Compound	Space group	Method	Volume [Å³/atom]	expt.
C10H10Na2O8S2	P21/c	r2SCAN+rVV10	10.2	-
NaLiCoCl4	C2, no. 5	r2SCAN+U+rVV10	22.2	-
Cu4MnS5	I-4, no. 82	r2SCAN meta-GGA	17.7	-
Sr2In3PaSe6	C2/m, no. 12	r2SCAN+rVV10	30.4	-
B2 CsBr	-	r2SCAN+rVV10	38.7	-
La3Sb2Te	P-3m1, no. 164	r2SCAN+rVV10	34.5	-
Cs4UBr7	C2/m, no. 12	r2SCAN+U	46.0	-
Na2BaFeV2O8	C2/m, no. 12	r2SCAN+U	13.7	Na2BaFeV2O8 (P-3m1): volume = 13.65 Å³/atom (293 K, diffraction)
CsKHgO2	I4mm, no. 107	r2SCAN meta-GGA	25.3	-
RbBaSbSe4	P2_1/m, no. 11	r2SCAN+rVV10	34.5	-
CsNa2PuCl6	R3, no. 146	r2SCAN+rVV10	29.2	-
YHf2Ga9	P4/mmm, no. 123	r2SCAN meta-GGA	17.5	-
SnGe3Br8	R-3m, no. 166	r2SCAN+rVV10	30.5	-
Sc2Co3Pt	P63/mmc	r2SCAN meta-GGA	14.7	-
Ti5NbFe4	P4/mmm	r2SCAN meta-GGA	13.7	-
NaCaF4	C2/m, no. 12	r2SCAN meta-GGA	13.0	-